compound, space group, theory, remark, highest Γ-point phonon frequency [cm-1], lab value
double perovskite La2ZnPtO6, -, r2SCAN, without LO-TO splitting, 638, -
strontium chlorate (Sr(ClO3)2), "Fdd2, orthorhombic", r2SCAN, has imaginary modes; without LO-TO splitting, 1033, -
Ba2CuZn2P3, "P63/mmc, hexagonal", r2SCAN, without LO-TO splitting, 302, -
LaTiGe3, "P63/mmc, hexagonal", r2SCAN, without LO-TO splitting, 289, -
MgFe6Ge6, "P6/mmm, hexagonal", r2SCAN, without LO-TO splitting, 316, -
BaFeTeO6, "P312, trigonal", r2SCAN+U, "Force constants that were fitted to randomly displaced supercells do give a clearly imaginary mode, which these waves may have missed; without LO-TO splitting", 707, -
BaSrNi2O6, "P-6m2, hexagonal", r2SCAN+U, has imaginary modes; without LO-TO splitting, 664, -
Sr6YMn(BO3)6, "P-1, triclinic", r2SCAN+U, without LO-TO splitting, 1321, -
BiCuO3, P21/c, r2SCAN, without LO-TO splitting, 644, -
NaBe4SbO7, P63mc, r2SCAN, without LO-TO splitting, 987, -
V2WO8, "Cm, monoclinic", r2SCAN, without LO-TO splitting, 1018, -
titanium(IV) sulfide (TiS2), "R-3m, rhombohedral", r2SCAN+rVV10, without LO-TO splitting, 378, -
Sr2ZrGeO6, "Fm-3m, cubic", r2SCAN, has imaginary modes; without LO-TO splitting, 840, -
Zn2GaPN4, "I-4, tetragonal", r2SCAN, without LO-TO splitting, 884, -
infinite-layer SrCuO2, -, PBEsol+U, without LO-TO splitting, 515, "SrCuO2 (Cmcm): highest zone-centre phonon 580 cm⁻¹ (single crystal, polarized far-infrared reflectivity fit)"
BaAg2MgV2O8, "P-3, trigonal", r2SCAN, without LO-TO splitting, 877, -
cesium magnesium tribromide (CsMgBr3), "P63/mmc, hexagonal", r2SCAN+rVV10, without LO-TO splitting, 336, -
Y5Si4, "Pnma, orthorhombic", r2SCAN, without LO-TO splitting, 350, -
beta-gallium(III) nitride, -, r2SCAN, without LO-TO splitting, 546, highest zone-centre phonon 552 cm⁻¹
CdI2-type hafnium(IV) telluride, -, r2SCAN+rVV10, without LO-TO splitting, 181, -
AuSbSe, C2/c, r2SCAN+rVV10, without LO-TO splitting, 200, -
LaGaSe2, Pm, r2SCAN+rVV10, without LO-TO splitting, 225, -
SrLaAuSe2S, Cmcm, r2SCAN+rVV10, without LO-TO splitting, 246, -
Ag2CdZn3Ga2S8, "P1, triclinic", r2SCAN, without LO-TO splitting, 362, -
YCrO3, Pnma, r2SCAN+U, without LO-TO splitting, 704, -
K3Ho(PO4)2, "P21/m, monoclinic", r2SCAN, without LO-TO splitting, 1112, -
Na6SnCl8, "Fm-3m, cubic", r2SCAN+rVV10, without LO-TO splitting, 220, -
KNaPrTaO5, "P4/nmm, tetragonal", r2SCAN, without LO-TO splitting, 825, -
Hg4Se3S, "Pmn21, orthorhombic", r2SCAN+rVV10, without LO-TO splitting, 251, -
La3SbO7, "Cmcm, orthorhombic", r2SCAN, without LO-TO splitting, 724, -
cobalt(II) fluorosulfate (CoS2O6F2), "P-3, trigonal", r2SCAN+U+rVV10, without LO-TO splitting, 1237, -
CdZn7Se8, "F-43m, cubic", r2SCAN, without LO-TO splitting, 214, -